DFT (PBEsol) gives Sc3Ga5BAl3N12 (P31m) (-2% biaxial strain in the (10-10) plane) a lowest optical phonon at the zone centre (negative if imaginary) of 82.70 cm⁻¹.

DFT (PBE) predicts that HfSnSe4 (I-4) (same cell size and shape as HfSnS4) has a hole mass (harmonic mean over directions) of 0.655 m_e.

DFT (PBEsol) predicts that TaRhCo2 (P4/mmm) has a density of states within about 0.2 eV of the Fermi level of 0.843 states/eV per atom, a mean Fermi velocity of 3.121 10⁵ m/s, a shear modulus (Hill average) of 153.0 GPa, a Young's modulus (Hill average) of 388.1 GPa, an elastic constant C11 of 429.6 GPa and an elastic constant C12 of 222.5 GPa.

LDA+U gives SrCaZr2O6 (P4/mmm) an electron effective mass of 0.49 m_e.

rVV10 gives a sheet of PbSe (+0.5% uniaxial strain in its plane, at right angles to a shortest lattice vector) an energy relative to the unstrained cell of 0.102 meV/atom and a uniaxial stress, positive in tension of 0.168 N/m.

Experimentally, Sn (Fd-3m) has a bulk modulus of 42.5 GPa (semiconducting form). r2SCAN meta-GGA predicts that alpha-Sn has a bulk modulus of 44 GPa.

In the lab, InAs (F-43m) shows a volume of 27.79 Å³/atom (diffraction). PBE+D3(BJ) gives InAs (Pa-3) a volume of 25.9 Å³/atom.

DFT (PBEsol) predicts that Mg5Zn2O7 (R-3m) has an electron effective mass of 0.35 m_e.

MACE-MPA-0 (machine-learned potential) gives NbCo3 (Pm-3m) (same cell size and shape as NbRu3) a shear modulus (Hill average) of 41.29 GPa, a Young's modulus (Hill average) of 99.62 GPa, an elastic constant C11 of 91.52 GPa, an elastic constant C12 of 39.09 GPa, an elastic constant C44 of 55.98 GPa and a Poisson's ratio (Hill average) of 0.206.

DFT (PBE) predicts that a two-dimensional (2D) nanosheet of SnBiAuTe4 (remark: doubtful) has a work function of 4.69 eV.

DFT (PBEsol) gives InScAl2N4 (Pm) a volume of 12.5 Å³/atom.

DFT (PBEsol) gives In3N2Sb (I-4m2) an elastic constant C33 of 95.51 GPa, an elastic constant C44 of 2.92 GPa, a Poisson's ratio (Hill average) of 0.459, a longitudinal speed of sound in a polycrystal of 3.747 km/s, a transverse speed of sound in a polycrystal of 1.028 km/s and an elastic Debye temperature of 127.1 K.

r2SCAN meta-GGA gives Ba2SrTi3O9 (Pmm2) (ε_[100] = -1%, uniaxial) a lattice constant a of 3.920 Å, a lattice constant b of 11.90 Å, a lattice constant c of 4.042 Å, a density of 5.722 g/cm³, a mean distance to the nearest neighbour of 2.084 Å and a shortest distance from Ba to its first shell of neighbours of 2.776 Å.

When Sr3AlAs3 (Cmce) is measured, the volume is 28.48 Å³/atom (200 K, diffraction). PET-OMAD-S (machine-learned potential) predicts that Sr3AlAs3 (Cmce) has a volume of 28.0 Å³/atom.

DFT (PBE) gives In2NAs (P3m1) a calculated band gap of 0.00 eV.

PBE+D3(BJ) gives ordered InSe0.5S0.5 (P3m1) (ordered P3m1 structure with 33% unlike-atom pairs) an energy relative to the P-6m2 order with 33% unlike pairs of -0.114 meV/atom.

DFT (PBEsol) predicts that MnAu2Al (Fm-3m) has a volume of 15.6 Å³/atom.

As measured, ZnS (F-43m) has a bulk modulus of 77.1 GPa (cubic). revPBE gives zinc-blende ZnS (F-43m) a bulk modulus of 64 GPa.

DFT (PBE) gives cubic PbZrO3 (Pm-3m) (remark: doubtful) a mean distance to the nearest neighbour of 2.266 Å.

In the lab, CaV2O6 (C2/m) shows a highest zone-centre phonon of 958 cm⁻¹ (powder, Raman spectroscopy). DFT (PBE) gives CaV2O6 (C2/m) (remark: without LO-TO splitting) a highest zone-center phonon of 982 cm-1.

When unstrained BaS (Fm-3m) is measured, the static permittivity is 11.3. DFT (PBE) gives rock-salt BaS (ε_[001] = -1%, uniaxial) a static dielectric constant of 14.8.

SevenNet-l3i5+D3(BJ) (machine-learned potential) gives K2MnF4 (I4/mmm) (+0.75% uniaxial strain along [110]) a volume of 16.9 Å³/atom.

MACE-MPA-0 (machine-learned potential) gives Ag2PbGeTe4 (Ama2) a formation energy of -0.14 eV/atom.

SevenNet-0 (machine-learned potential) gives YPbPS (P4/mmm) ((001) plane strained biaxially by +1.2%) a lowest optical phonon at the zone centre (negative if imaginary) of 35.07 cm⁻¹.

MACE-MPA-0 (machine-learned potential) gives Cu2InGaO4 (C2/m) a volume of 12.9 Å³/atom.

PET-OMat-S (machine-learned potential) gives In2Al5N7 (I-4m2) a bulk modulus of 168 GPa.

DFT (PBE) predicts that ScGa2Al3N6 (Cm) has a hole mass (harmonic mean over directions) of 1.050 m_e.

HSE06 hybrid DFT predicts that ordered AlP0.75Sb0.25 (Amm2) (same cell size and shape as Al4P3As) has a calculated smallest direct gap of 1.017 eV.

PET-OMat-S (machine-learned potential) gives Sc5In2N7 (C2/m) (-1.5% biaxial strain in the (001) plane) an energy relative to the unstrained cell of 6.987 meV/atom and a mean in-plane stress, positive in tension of -6.359 GPa.

DFT (PBE) predicts that PtNiSi2 (Pmc2_1) (ε_[001] = -1.5%, uniaxial) has a lattice constant a of 3.499 Å, a lattice constant b of 5.877 Å, a lattice constant c of 5.327 Å, a density of 9.399 g/cm³, a mean distance to the nearest neighbour of 2.337 Å and a shortest distance from Ni to its first shell of neighbours of 2.318 Å.

HSE06@PBE predicts that 3R-MoS2 (R3m) (+3.6% uniaxial strain along [11-20], other dimensions held) has a calculated smallest direct gap of 2.030 eV.

DFT (PBE) predicts that w-BN (P6_3mc) ((0001) plane strained biaxially by -1.2%) has an energy relative to the unstrained cell of 6.464 meV/atom and a mean in-plane stress, positive in tension of -13.35 GPa.